DFT results

Hf$_{4}$ZrC$_{5}$ (space group #139) / LDA (VWN) / density of states within about 0.2 eV of the Fermi energy: 0.140 states/eV per atom
KMgCrF6 (space group Imma) / PBE+U / volume per atom: 15 Å³/atom
fcc Ir (space group Fm-3m) / r2SCAN / density of states within about 0.2 eV of the Fermi energy: 0.888 states/eV per atom / average band velocity magnitude at E$_{F}$: 8.092 10⁵ m/s
Mg$_{2}$TiSiO$_{6}$ (space group #146), +2% [0001] uniaxial strain / MACE-MPA-0 (machine-learned potential) / volume per atom: 10 Å³/atom
TiGeO$_{4}$ (space group #47), +1% [100] uniaxial strain / WC / hole conductivity effective mass (directional harmonic mean): 1.827 mₑ
LiPb$_{2}$ReO$_{6}$ (space group #225) / PBE (remark: without LO-TO splitting) / highest optical phonon frequency at Γ: 794 1/cm
Zn2Al2O5 (space group P63/mmc) / SevenNet-0 (machine-learned potential) / Hill shear modulus: 54.05 GPa / Young's modulus (Voigt–Reuss–Hill average): 146.4 GPa / c$_{11}$: 232.1 GPa / c$_{12}$: 153.5 GPa / c$_{13}$: 105.2 GPa / c$_{33}$: 315.3 GPa
TiVGe$_{2}$Si$_{2}$ (space group #22) / vdW-DF / volume per atom: 15 Å³/atom
ZrGe2O6 (space group C222), on the lattice of TiGe2O6 / PBE / mean bond length between the Zr site and its 4 nearest neighbours: 1.912 angstrom
ferroelectric lithium tantalate (space group #161), -2% [11-20] uniaxial strain / PBEsol / volume per atom: 10 Å³/atom [experimental value: unstrained LiTaO3 (R3c): volume 10.56 Å³/atom (diffraction)]
VTiSi (space group F-43m) / PBEsol / volume per atom: 17 Å³/atom
hafnium ditelluride (space group #164) / vdW-DF-cx (remark: doubtful: it includes the strain energy of another functional's geometry) / heat of formation: -0.8 eV per atom